According to r²SCAN+rVV10, monoclinic nickel aluminum chloride (NiAl2Cl8) [#12] has a ΔE_f of -1.62 eV atom⁻¹.
According to PBEsol+DMFT at 600 K with a fixed double counting, cubic Co-Pd-Hg compound CoPdHg8 [#221] (double counting: fixed, kelvin: 600) has a share of the density of states projected onto magnetic ions at the poorer gap edge in dynamical mean-field theory (0 if there is no gap or a wide band sets it) of 0.0 %.
At the r²SCAN level, tetragonal potassium aluminum oxide (KAlO2) [#92] shows a mean atomic volume of 14.6 Å^3/atom. In the lab, KAlO2 (Pbca) shows a volume of 14.35 Å³/atom (300 K, diffraction).
According to r²SCAN, trigonal HfMoTe2S2 [#156] has a mean atomic volume of 25.8 Å^3/atom.
According to r²SCAN, MgNiSi [Cmcm] has an incompressibility of 132 GPa.
According to r²SCAN, LaAg3Fe4O12 [Im-3] has a mean atomic volume of 10.9 Å^3/atom.
At the r²SCAN level, monoclinic cobalt chromium sulfide (CoCr5S8) [#10] shows a ρ of 4.20 g/cc, an E_hull (compound itself excluded from the hull) of 28 meV/atom and an E_coh of 4.22 eV atom⁻¹.
At the r²SCAN+rVV10 level, orthorhombic cesium cobalt selenide (Cs2CoSe2) [#72] shows a calculated lowest direct bandgap of 1.53 eV.
According to r²SCAN+U, triclinic lithium vanadium oxide (Li2VO3) [#2] has a total magnetic moment per atom of 0.00 Bohr magnetons per atom.
At the r²SCAN level, orthorhombic europium iridium tin germanide (EuIrSnGe) [#36] shows a calculated bandgap of 0.00 eV.
According to r²SCAN, triclinic BaAlSi5O2N7 [#1] has a ρ of 3.71 g/cc, an E_hull (compound itself excluded from the hull) of 29 meV/atom and an E_coh of 6.01 eV atom⁻¹.
According to HSE06, cubic TlAsF6 [#225] has a calculated lowest direct bandgap of 6.40 eV.
According to r²SCAN, monoclinic sodium osmium tantalum oxide (Na2OsTaO6) [#14] has a mean atomic volume of 11.3 Å^3/atom.
At the r²SCAN level, tetragonal copper nickel sulfide (Cu4NiS4) [#87] shows a mean atomic volume of 16.6 Å^3/atom.
According to HSE06, rhombohedral holmium lutetium scandium sulfide (Ho2LuScS6) [#146] (remark: 4f levels left out) has a calculated bandgap of 3.06 eV.
According to r²SCAN, orthorhombic tantalum nickel germanide (Ta5Ni2Ge3) [#36] has a calculated bandgap of 0.00 eV.